Compound & Symmetry & System & Functional & Remark & Result & measured \\
\hline
CdPt5Pd2 & I4/mmm & - & TASK & - & density of states within about 0.2 eV of the Fermi level 1.078 states/eV per atom & - \\
AlB2-type TaB$_2$ & P6/mmm & -1.5% axial strain along [0001] at fixed cross-section & r²SCAN & - & mean distance to the nearest neighbour 1.997 Å; shortest distance from Ta to its first shell of neighbours 2.418 Å; longest distance from Ta to its first shell of neighbours 2.418 Å & - \\
TlCuSe & P6$_3$/mmc & - & PBEsol & - & theoretical band gap 0.00 eV & TlCuSe (P4/nmm): band gap = 0.56 eV (polycrystal, doped, Arrhenius fit of Hall carrier density) \\
BaLaCuS2Te & Cmcm & - & SCAN0 & - & theoretical band gap 2.39 eV & - \\
Co$_2$Ni$_9$As & P4/mmm & biaxial ε$_∥$ = -1.6%, (001) plane & v2-sregTM & - & net moment 0.71 μB/atom & - \\
C$_8$H$_6$N$_2$S$_6$ & P2$_1$/c & at a pressure of 1.5 GPa & r²SCAN+D3(BJ) & - & hole mass (harmonic mean over directions) 0.928 m_e & - \\
Hf4MgN2S & P-6m2 & - & PBEsol & - & density of states within about 0.2 eV of the Fermi level 0.371 states/eV per atom & - \\
Sc$_2$FeAlC & P4/mmm & - & PBEsol & - & density of states within about 0.2 eV of the Fermi level 0.559 states/eV per atom & - \\
InAl2NAs2 & P3m1 & - & PBEsol+D3(BJ) & - & density of states within about 0.4 eV of the Fermi level 0.137 states/eV per atom & - \\
ordered Ge$_{1.5}$Si$_{1.5}$C & Pm & +1.5% biaxial strain parallel to (001), zero out-of-plane strain & AM05 & - & density of states within about 0.2 eV of the Fermi level 0.160 states/eV per atom & - \\
Pd$_2$CuSn & Fm$\bar{3}$m & - & PBEsol & - & volume 15.1 Å³/atom & - \\
CaTiPb$_2$O$_6$ & F$\bar{4}$3m & - & HSE06 & - & theoretical band gap 3.54 eV & - \\
CaAgBi & P6$_3$mc & at a pressure of 4 GPa & vdW-DF3-opt2 & - & volume 24.4 Å³/atom & - \\
Cs2CrClBr5 & I4mm & -1.2% biaxial strain in the (001) plane & AM05 & - & density of states within about 0.2 eV of the Fermi level 0.911 states/eV per atom; spin polarisation near the Fermi level 75.06 %; largest spin moment on one atom 2.454 μB & - \\
Hf$_2$CoPd$_3$Ge$_3$ & Amm2 & - & r²SCAN & doubtful: it includes the strain energy of another functional's geometry & energy of formation -0.52 eV/atom & - \\
NiCuAg & Imma & at 4.5 GPa & r²SCAN & - & density of states within about 0.2 eV of the Fermi level 0.673 states/eV per atom & - \\